At the mBJ level, Cu$_2$GeS$_2$Te (Imm2) (+2% uniaxial strain along [010], other dimensions held) shows a calculated lowest direct band-gap energy E$_{dir}$ of 0.577 eV.

According to BEEF-vdW, Fe$_3$Ge (Fm$\bar{3}$m) has a DOS within ~0.2 eV of E$_F$ of 0.856 states/eV per atom, a Fermi-surface average of v$_F$ of 3.218 10⁵ m/s, a spin polarisation near the Fermi level of -26.44 % and a maximum local spin moment of 2.531 μB. In the lab, Fe3Ge (Pm-3m) shows an ordered moment of 2.2 μB (for Fe, magnetization and Mossbauer spectroscopy).

According to r2SCAN meta-GGA, Rh (R-3m) (remark: without LO-TO splitting) has a highest phonon wavenumber at q = 0 (without LO–TO splitting) of 229 1/cm.

According to DFT (PBEsol), GaAl$_4$P$_5$ (I$\bar{4}$) (-0.5% biaxial strain in the (110) plane) has a static dielectric constant of 10.9.